Simulation summary

## MgZrOs2C4 (P4mm)
LAK results
DOS within ~0.2 eV of E_F: 0.490 states/eV per atom

## CaCu5-type LaNi5, external pressure of 16 GPa
DFT-LDA results
remark: doubtful
atomic volume: 12 A^3/atom
measured: LaNi5 (P6/mmm) at ambient pressure: volume = 14.46 Å³/atom (diffraction)

## CuPt-ordered Ga2AsSb, ε_biax = +2.4% in the (11-20) plane
DFT (PBEsol) results
atomic volume: 27 A^3/atom

## trigonal Te
r²SCAN+D3(BJ) results
atomic volume: 34 A^3/atom
measured: volume = 33.94 Å³/atom (diffraction)

## SiPSe3 (P21/c)
DFT (PBE) results
remark: doubtful
conduction-band effective mass: 1.02 mₑ

## Rb2AgTiF6 (Fm-3m)
DFT (PBE) results
DOS spin polarization near E_F: 97.73 %
highest spin moment of any atom: 0.706 μB

## Ag2TaNbO6 (R3), +2% biaxial strain in (0001), no Poisson relaxation
DFT (PBEsol) results
⟨d_NN⟩: 2.032 Å
shortest Ta–neighbor distance in the first coordination shell: 1.933 Å
maximum first-shell Ta–neighbour separation r_max: 2.103 Å

## ilmenite-type MgTiO3
MACE-MPA-0 (machine-learned potential) results
atomic volume: 11 A^3/atom
measured: volume = 10.25 Å³/atom (diffraction)

## Sr2HfTiO6 (Amm2), ε_biax = -2.4% in the (010) plane
DFT (PBE) results
conduction-band effective mass: 1.36 mₑ

## KLaF4 (P-6m2)
r²SCAN+D3(BJ) results
theoretical E_g (direct): 5.439 eV

## In4Ga3AlN8 (Pm), ε_biax = -2% in the (001) plane
DFT (PBE) results
maximum first-shell Al–neighbour separation r_max: 1.939 Å
perpendicular strain ε_⊥ along the (001) normal: 1.650 %

## TbFe6Al6 (Immm)
DFT (PBE) results
atomic volume: 14 A^3/atom

## CaPdCl6 (R-3)
PW91 results
atomic volume: 25 A^3/atom

## NiAuCu2In2 (P-6m2)
WC results
DOS within ~0.2 eV of E_F: 0.330 states/eV per atom

## TiNbMo2 (Imm2), ε_biax = +0.8% in the (001) plane
rev-vdW-DF2 results
DOS within ~0.2 eV of E_F: 0.893 states/eV per atom
energy relative to the unstrained structure: 1.944 meV per atom
⟨σ_∥⟩ (tension positive): 2.155 GPa

## Fe2S2O9 (Fdd2)
PBE+U results
net magnetization: 0.0 μB/atom

## Cs5RbCl6 (P2/m)
DFT (PBE) results
conduction-band effective mass: 0.37 mₑ

## Co2Pd (P-3m1)
DFT (PBE) results
net magnetization: 1.3 μB/atom

## Ti3Cu3Ga2B (Amm2)
DFT (PBEsol) results
atomic volume: 13 A^3/atom

## La2CoO4 (I4/mmm), ε_biax = +2.4% in the (001) plane
DFT (PBEsol) results
net magnetization: 0.2 μB/atom

## RuNiGe2 (P21/m), ε_biax = -2.4% in the (001) plane
DFT-LDA results
atomic volume: 13 A^3/atom

## SnGeSi2O8 (Cmmm), at 20 GPa
MACE-MPA-0 (machine-learned potential) results
atomic volume: 9 A^3/atom

## BaTe2 (I4/mcm), +1% biaxial strain in the (001) plane
DFT (PBEsol) results
atomic volume: 38 A^3/atom

## MgCd4O5 (I-4)
DFT (PBEsol) results
mass density: 6.015 g cm⁻³
⟨d_NN⟩: 2.084 Å
a: 7.836 Å
lattice constant c: 4.981 Å
⟨d⟩ from the Cd site to its 4 NNs: 2.198 Å